formula; space group; functional; remark; net magnetic moment μ [μB/atom]; experiment
europium; Im-3m, #229; PBEsol; in its own antiferromagnetic order; 0.00; -
MnBr2; P-3m1; vdW-DF3-opt2; in its own antiferromagnetic order; 0.00; -
KFeO2; Pbca; revPBE+D3; in its own antiferromagnetic order; 0.00; -
dicalcium cuprate; Immm, #71; PBEsol; in its own antiferromagnetic order; 0.00; -
Heusler Co2FeGa; -; optB86b-vdW; -; 1.25; saturation moment per atom = 1.292 μB
barium ruthenium oxide (Ba4Ru3O10); Cmce, #64; HSEsol; in its own antiferromagnetic order; 0.00; -
monoclinic Fe4Al13; -; PBEsol; -; 0.00; -
trirutile cobalt tantalate; -; revPBE; in its own antiferromagnetic order; 0.00; -
Mn3Ta2O8; I41/a; PBE; -; 0.19; -
Ho-Ir compound HoIr; Pm-3m, #221; r2SCANh; "in its own antiferromagnetic order; 4f moments left out"; 0.00; -
A15 Nb3Al; Pm-3n; rVV10; -; 0.00; -
Gd-Pd compound GdPd3; Pm-3m, #221; optB86b-vdW; in its own antiferromagnetic order; 0.00; saturation moment per atom = 1.75 μB (cubic AuCu3 type, 1.8 K, isothermal magnetisation)
TlAgSe2; P-31m; r2SCAN; -; 0.00; -
tetragonal cesium superoxide; I4/mmm, #139; vdW-DF2; in its own antiferromagnetic order; 0.00; -
lanthanum silicide (La3Si2); P4/mbm, #127; r2SCANh; -; 0.18; -
alpha-titanium silicon carbide; -; vdW-DF3-opt2; -; 0.00; -
tantalum trichloride; C2/m, #12; revPBE; it relaxed far from the starting structure; 0.00; -
barringerite (diiron phosphide); -; PBE+D3; -; 0.95; net moment = 0.98 μB/atom (by magnetisation measurements, on a single crystal)
uraninite (uranium dioxide); -; optB86b-vdW; -; 0.67; -
hexagonal niobium disilicide; -; PBE0; -; 0.00; -
Nd3Ni13B2; P6/mmm; r2SCAN+rVV10; "in its own antiferromagnetic order; 4f moments left out"; 0.00; Nd3Ni13B2 (phase not stated): saturation moment per atom = 0.381 μB (4.2 K, at 9 T)
MnPt; P4/mmm; MS2; in its own antiferromagnetic order; 0.00; -
chromium(III) fluoride; R-3c, #167; revPBE; in its own antiferromagnetic order; 0.00; -
lead manganese oxide (Pb2MnO4); P-421c, #114; vdW-DF2; in its own antiferromagnetic order; 0.00; -